Simulation summary

Experiment gives ZrRuSi (P-62m) a volume of 15.78 Å³/atom (diffraction). When ZrRuSi (space group Ima2) is calculated with DFT-HSE06, the volume is 15.6 Å³ per atom.

When CdHg₂STe₂ (space group I4̄m2) is calculated with PET-MAD-S 1.6 (machine-learned potential), the lowest optical phonon at the zone centre (negative if imaginary) is 15.17 cm⁻¹.

We ran DFT-HSE06 on Ba2SrLu4O9 (space group R32) and found that its calculated band gap is 4.65 eV.

When PbSnZn₂As₂Sb₂ (space group C2) is calculated with DFT-HSE06, the calculated band gap is 0.00 eV.

We ran DFT-PBEsol on Ni₇VGe₂ (space group I4/mmm) and found that its volume is 12.1 Å³ per atom.

When UGeSe (space group I4/mmm) (+1.5% uniaxial strain along [001]) is calculated with DFT-PBEsol, the mean transverse strain is -0.265 %.

We ran DFT-PBEsol on AlAuCo (space group F4̄3m) (remark: not the ground state) and found that its net magnetic moment is 0.46 μB per atom.

We ran HISS on Ni₅B₂ (space group Cmmm) (FM state) (remark: doubtful: the cell isn't fully relaxed) and found that its calculated band gap is 0.00 eV.